Calculated properties

NaScAg2Cl6 (space group R3), at 6 GPa; WC; calculated band gap 2.8 eV
Fe1 O4 Sb1 (space group No. 109), fixed FeBiO₄ cell; r²SCAN (remark: doubtful: a missing or small moment may come from starting with too little spin, or none); net moment 0.5 μB/atom
S8 Ti3 Zr1 (space group No. 166); r²SCAN+D3(BJ); mean electron mass 0.54 m_e
Ba1 Ga2 Hg1 Zn1 (space group No. 44); DFT-LDA; energy of formation -0.5 eV/atom
Cu1 S2 Y1 (space group No. 12), fixed YCuSe₂ cell; HSE (remark: doubtful); mean electron mass 0.89 m_e
Co2 W1 (space group No. 227), treated as non-magnetic; AM05; density of states within about 0.2 eV of the Fermi level 1.642 states/eV per atom
Hg3 Pb1 Te4 (space group No. 8); HSE (remark: doubtful: a label or description may not fit the structure that was computed); density of states within about 0.4 eV of the Fermi level 0.173 states/eV per atom
Be1 N2 Si1 (space group No. 29); HSE06@PBE; calculated band gap 6.1 eV
TiCo6Ge6 (space group P6/mmm); GGA-PBEsol; density of states within about 0.4 eV of the Fermi level 0.783 states/eV per atom
Ba2SrRuSe6 (space group R-3); TM (remark: doubtful: it includes the strain energy of another functional's geometry); energy of formation -1.1 eV/atom
Ir1 La1 Sn2 (space group No. 63), fixed LaIrGa₂ cell; GGA-PBEsol; density of states within about 0.2 eV of the Fermi level 0.411 states/eV per atom
MgSn4Te5 (space group I4/m); SOGGA; volume 30 Å³/atom
CsCl-type TiAu, P = 5 GPa; MS0; density of states within about 0.2 eV of the Fermi level 0.668 states/eV per atom; mean Fermi velocity 3.990 10⁵ m/s; spin polarisation near the Fermi level 11.75 %; largest spin moment on one atom 0.787 μB; vs measured: TiAu (orthorhombic Pmma) at ambient pressure: ordered moment = 0.15 μB (for Ti, neutron diffraction)
Cd2 Hg1 Se1 Te3 Zn1 (space group No. 25); r²SCAN; mean electron mass 0.07 m_e
Cl4 H2 Sn2 (space group No. 14); TASK (remark: doubtful); hole mass (harmonic mean over directions) 2.767 m_e
Nb2BiO6 (space group C2/m); GGA-PBEsol; elastic Debye temperature 340.5 K
Br6 Ca1 Rb1 Sb1 (space group No. 149); GGA-PBEsol; bulk modulus 11 GPa
Al1 C1 Fe2 Ru1 (space group No. 123), spiral magnetic structure, 120° turn angle; DFT-LDA (remark: doubtful); energy relative to the parallel start 3.454 meV per Fe atom
1T-TaTe2 (space group P-3m1); LDA (VWN) (remark: doubtful: it includes the strain energy of another functional's geometry); energy relative to the P63/mmc structure 12.76 meV/atom
C₁₀H₁₀I₄N₂Zn (space group No. 14); r²SCAN+D3(BJ); density 2.843 g/cm³; mean distance to the nearest neighbour 1.375 Å; lattice constant a 8.005 Å; lattice constant b 21.91 Å; lattice constant c 10.20 Å; β of the conventional cell 107.3 °
Pd1 Y3 Zn2 (space group No. 123), uniaxial strain ∥ [001]: +1.2%; r²SCAN; mean transverse strain -0.359 %
Cu2 Fe1 Ni1 (space group No. 99); DFT-LDA; net moment 0.7 μB/atom
Ni4Ag (space group I4/m); EAM (force field); elastic constant C44 65.64 GPa; Poisson's ratio (Hill average) 0.357; longitudinal speed of sound in a polycrystal 4.344 km/s; transverse speed of sound in a polycrystal 2.047 km/s; elastic Debye temperature 296.0 K
Pt1 Te2 (space group No. 164), (0001)-plane biaxial strain: -1%; r²SCAN; lattice constant a 4.006 Å; mean distance to the nearest neighbour 2.696 Å; shortest distance from Te to its first shell of neighbours 2.696 Å; longest distance from Te to its first shell of neighbours 2.696 Å; vs measured: unstrained Pt1 Te2 (CdI2 type (C6), P-3m1): a = 4.01, c = 5.2 Å